AgAu2F8 (P21/c): calculated and measured properties

Volume: lab: 14.38 Å³/atom (diffraction) | calculated: DFT-r2SCAN 14.42 Å³/atom